DFT results

As measured, CdGeP2 (I-42d) has a formation enthalpy of -97.2 kJ/mol. According to r2SCAN, CdGeP2 (cadmium germanium phosphide) (No. 160) has a ΔE_f of 0.0 eV per atom.
According to PET-MAD-S 1.6 (machine-learned potential), A15 Ta3Ge (No. 223) has a ΔE_f of -0.2 eV per atom.
At the HSE06 level, Lu2SbBi (No. 166) shows a ΔE_f of -1.1 eV per atom.
According to r²SCAN-L, TlRbLi2Te2 (P4mm) (remark: doubtful: it includes the strain energy of another functional's geometry) has a ΔE_f of -1.0 eV per atom.
According to r2SCAN, MgCdTeSe (Cm) (2 + 2 superlattice) has a ΔE_f of -0.8 eV per atom.
According to TPSS, GaAlSeS (P3m1) (remark: doubtful: it includes the strain energy of another functional's geometry) has a ΔE_f of -0.7 eV per atom.
At the PET-OMat-S+D3(BJ) (machine-learned potential) level, Fe4Ti2SiGe (P4/nmm) (2 + 2 superlattice) shows a ΔE_f of -0.7 eV per atom.
At the HSE06 level, GaPtLaN (No. 129) (remark: doubtful: it includes the strain energy of another functional's geometry) shows a ΔE_f of -1.1 eV per atom.
At the LDA level, In2AgCuAu8 (No. 47) (1 + 1 superlattice) (remark: doubtful: it includes the strain energy of another functional's geometry) shows a ΔE_f of 0.0 eV per atom.
According to PBEsol, MoWCo8Pt2 (P-4m2) (1 + 1 superlattice) has a ΔE_f of -0.1 eV per atom.
At the r2SCAN level, ordered ZnInAsSe0.5S0.5 (No. 6) (2 + 2 superlattice) shows a ΔE_f of -0.6 eV per atom.
According to r2SCAN, CsKRuI6 (F-43m) (1 + 1 superlattice) (remark: doubtful: it includes the strain energy of another functional's geometry) has a ΔE_f of -1.0 eV per atom.
According to TPSS, Nb3Si (No. 59) has a ΔE_f of -0.2 eV per atom.
According to PBEsol, Hf2AuIn (I4/mmm) has a ΔE_f of -0.4 eV per atom.
According to r2SCAN, Pu2Ir3Rh3B4 (P6/mmm) (1 + 1 superlattice) (remark: doubtful: it includes the strain energy of another functional's geometry) has a ΔE_f of -0.7 eV per atom.
According to PET-OMAD-S (machine-learned potential), AlMgZn2Y4 (No. 123) (1 + 1 superlattice) has a ΔE_f of -0.3 eV per atom.
According to LDA, BaPtGaGe2 (I4mm) (remark: doubtful: it includes the strain energy of another functional's geometry) has a ΔE_f of -0.7 eV per atom.
As measured, GaMo3 (Pm-3n) has a formation enthalpy of -66.4 kJ/mol (powder, high-temperature direct synthesis calorimetry). At the r2SCAN level, A15 GaMo3 shows a ΔE_f of -0.2 eV per atom.
According to PET-MAD-S 1.6 (machine-learned potential), Au4In4BiSb (P-3m1) (2 + 2 superlattice) has a ΔE_f of -0.2 eV per atom.
According to vdW-DF, MoNbCN (No. 187) (4 + 4 superlattice) has a ΔE_f of -0.5 eV per atom.
According to SevenNet-l3i5 (machine-learned potential), SrCaRh2O2 (Pmmm) (2 + 2 superlattice) (remark: doubtful: it relaxed to a cell whose proportions differ from the given one's by over 8%) has a ΔE_f of -1.1 eV per atom.
According to LDA+SOC, AgHf2N (No. 194) (remark: doubtful: it includes the strain energy of another functional's geometry) has a ΔE_f of -1.1 eV per atom.
At the HSE06 level, CuCNSe (No. 160) shows a ΔE_f of 0.2 eV per atom.
According to r2SCAN, ZrPdPtGe2 (I-4m2) has a ΔE_f of -0.6 eV per atom.